Calculated properties

Q: What does DFT-r2SCAN give for LaRh3Si2 (Imma)?
A: The average Bader volume of La is 20.1 Å³, the average Bader volume of Rh is 18.2 Å³ and the average Bader volume of Si is 11.9 Å³.

Q: What does r²SCAN+U give for KMgMoF6 (Imma)?
A: The DOS effective mass md* of the conduction band is 0.64 m0, the CB effective density of states at room temperature is 1.3e+19 per cm³, the separation between the lowest conduction band and the next one of the same spin is 0.39 eV, the exchange splitting between the conduction band minima of the two spin channels is 0.07 eV, the hole effective mass is 4.0 m0 and the hole density-of-states effective mass is 4.7 m0.

Q: What does DFT-r2SCAN give for SrCaMo2O8 (I-4m2)?
A: The average Bader volume of Sr is 15.9 Å³, the average Bader volume of Ca is 12.3 Å³, the average Bader volume of Mo is 11.0 Å³ and the average Bader volume of O is 17.5 Å³.

Experiment gives In2Te3 (F-43m) a volume of 35.18 Å³/atom (diffraction).
Task: estimate the r²SCAN+rVV10 result for indium sesquitelluride (In2Te3) (P-3m1).
Answer: cell volume per atom 31.5 Å³ per atom

Task: estimate the DFT-r2SCAN result for Li2CePrO2Se2 (P4mm).
Answer: DOS effective mass md* of the conduction band 5.4 m0, CB effective density of states at room temperature 3.2e+20 per cm³, separation between the lowest conduction band and the next one of the same spin 0.00 eV, hole density-of-states effective mass 15 m0, effective valence band density of states (300 K) 1.5e+21 per cm³ and energy separation to the next valence band of the same spin 0.03 eV

Task: estimate the r²SCAN+rVV10 result for InSbS4 (P2/m).
Answer: bulk modulus divided by modulus of rigidity 1.62, longitudinal sound velocity 3.79 km s⁻¹, transverse speed of sound 2.21 km s⁻¹, vm 2.45 km s⁻¹, Debye temp. 256 K and κL,min 0.56 W/(m K)

Q: What does r²SCAN+rVV10 shifted to the HSE06 gap give for K3Ac2NpS6 (C2/m)?
A: The calculated absorption onset relative to the band gap is 0.06 eV, the direct absorption onset at α = 10 μm⁻¹ is 4.32 eV, the α at 589 nm (direct transitions only) is 0.00 per μm and the ideal solar cell efficiency for a 0.5 μm thick absorber with direct absorption only is 14.7 %.

Task: estimate the DFT-HSE06 result for K4ZrTe4 (P42/nmc).
Answer: calculated VBM–CBM gap 2.93 eV